compound & symmetry & case & experimental value & functional & remark & result \\
\hline
CoGa$_{3}$ & P4$_{2}$/mnm & - & volume 15.33 Å³/atom (diffraction) & r2SCAN & - & atomic volume 15 Å3/atom \\
germanium & - & - & bulk modulus 75 GPa (4-coordinated) & r²SCAN0 & - & bulk modulus K 80 GPa \\
CdCl2-type CoCl2 & R-3m & on the r2SCAN+U+rVV10 structure & - & r²SCAN+U+rVV10 with independent particles and G0W0's gap & - & electronic dielectric constant 3.76 \\
rock-salt strontium selenide & Fm$\bar{3}$m & - & - & PBE0 & - & C$_{33}$ 101 GPa; C$_{44}$ 22.7 GPa; C$_{66}$ 22.7 GPa \\
inverse spinel magnesium indium sulfide & Imma & - & MgIn2S4 (Fd-3m): volume 21.80 Å³/atom (diffraction) & r2SCAN & - & atomic volume 22 Å3/atom \\
CsErZnSe$_{3}$ & Cmcm & - & volume 29.45 Å³/atom (153 K, diffraction) & r²SCANh & - & atomic volume 30 Å3/atom \\
γ-copper(I) iodide & - & on the r2SCAN+rVV10 structure & band gap 3.12 eV (γ, zincblende, 0 K, direct) & DD-r²SCANH with spin-orbit coupling & - & calculated min. direct gap 2.91 eV \\
rock-salt sodium fluoride & - & - & shear modulus 31.3 GPa (298 K, Hill average of single-crystal elastic constants, ultrasonic), Young's modulus 77 GPa (cubic, polycrystal, 293 K), Poisson's ratio 0.24 (cubic, polycrystal, 293 K), C11 97 GPa (295 K), C12 24.3 GPa (300 K) & vdW-DF3-opt2 & - & modulus of elasticity in shear (isotropic) 33.7 GPa; E (polycrystalline average) 82.7 GPa; isotropic Poisson's ratio 0.226; C$_{11}$ 110 GPa; C$_{12}$ 20.7 GPa; C$_{13}$ 20.7 GPa \\
ZrSiS & P4/nmm & - & a = 3.55 Å (tetragonal) & SCAN & - & lattice parameter along the a axis 3.548 angstrom; c 8.131 angstrom \\
KCu3S2 & C2/m & - & a = 14.773, b = 3.946, c = 8.182 Å (single crystal, X-ray diffraction, on the paper's own axes) & B3LYP & it relaxed far from the starting structure & lattice parameter along the a axis 15.355 angstrom; lattice constant b 4.048 angstrom; c 9.351 angstrom; beta 121.16 deg \\
Na3VB6O13 & P212121 & - & - & B3LYP & it relaxed far from the starting structure & E$_{form}$ -2.6 eV/atom \\
NaBa4Sb3O12 & Im-3m & - & static permittivity 14.8 (cubic, at 1 MHz) & r²SCAN+D3 & - & ε(0) 21 \\
BaV$_{2}$O$_{5}$(SeO$_{3}$) & Pnma & - & volume 14.02 Å³/atom (296 K, diffraction) & MS2 & - & atomic volume 14 Å3/atom \\
rock-salt strontium oxide & - & - & highest zone-centre phonon 224.2 cm⁻¹ (TO mode) & rVV10 & without LO-TO splitting & highest optical phonon frequency at Γ 211 cm⁻¹ \\
cubic potassium zinc fluoride & - & - & a = 4.055 Å & SCAN & - & lattice parameter along the a axis 4.030 angstrom \\
wurtzite-derived zinc silicon nitride & - & - & a = 5.246, b = 6.28, c = 5.022 Å (powder XRD, on the paper's own axes) & optB88-vdW & - & lattice parameter along the a axis 5.271 angstrom; lattice constant b 6.293 angstrom; c 5.064 angstrom \\
cementite (iron carbide) & Pnma & - & a = 5.084, b = 6.738, c = 4.514 Å (60 K, diffraction, on the paper's own axes) & revTPSS & - & lattice parameter along the a axis 5.016 angstrom; lattice constant b 6.600 angstrom; c 4.421 angstrom \\
ZrW2O8 & P213 & on the r2SCAN structure & band gap 4.0 eV (powder) & mTASK & - & calculated min. direct gap 5.06 eV \\
FeAl2O4 & Fd-3m & - & volume 9.69 Å³/atom (diffraction) & BEEF-vdW & - & atomic volume 10 Å3/atom \\
RbInS2 & C2/c & - & volume 29.33 Å³/atom (diffraction) & revPBE & - & atomic volume 33 Å3/atom \\
tellurium tetrachloride & C2/c & - & - & revTPSS & it relaxed far from the starting structure & calculated VBM–CBM gap 3.4 eV \\
tetragonal lead tungstate & - & - & volume 15.28 Å³/atom (diffraction) & MS2 & - & atomic volume 15 Å3/atom \\
Li$_{2}$WO$_{3}$(TeO$_{3}$) & P2$_{1}$/c & on the r2SCAN structure & - & PBEsol with its own U and V & - & calculated VBM–CBM gap 3.9 eV \\
rhombohedral boron carbide & R$\bar{3}$m & - & - & rVV10 & - & atomic volume 7 Å3/atom \\
calcite-type FeBO3 & R-3c & - & - & r²SCAN+U & without LO-TO splitting & highest optical phonon frequency at Γ 1227 cm⁻¹ \\
MnGeP2 & I-42d & - & - & revPBE+D3 & D3 may have made this false; in its own antiferromagnetic order & magnetic moment 0.0 Bohr magnetons per atom \\
chalcopyrite zinc tin arsenide & I$\bar{4}$2d & - & band gap 0.75 eV & BEEF-vdW & - & calculated VBM–CBM gap 0.0 eV \\
CrB-type ZrNi & - & - & Debye temperature 270 K (CrB type) & revPBE+D3 & - & v$_{L}$ 5.08 km/s; transverse sound velocity v$_{t}$ 2.20 km/s; Debye temperature (Θ$_{D}$) 286 K \\
triclinic ruthenium tetraphosphide & - & - & a = 4.713 Å (diffraction, on the paper's own axes) & r²SCANh & - & lattice parameter along the a axis 4.718 angstrom; lattice constant b 7.151 angstrom; c 7.525 angstrom; α 111.11 deg; beta 90.38 deg; γ 100.50 deg \\
CaBi$_{2}$ & Cmcm & - & volume 30.82 Å³/atom (diffraction) & SCAN & - & atomic volume 30 Å3/atom \\
indium antimonide & - & - & a = 6.48 Å (cubic) & HSE06 & - & lattice parameter along the a axis 6.547 angstrom \\
cubic Laves phase CaAl$_{2}$ & - & - & a = 8.04 Å (C15 (Cu2Mg type), diffraction) & OFR2 & - & lattice parameter along the a axis 7.942 angstrom \\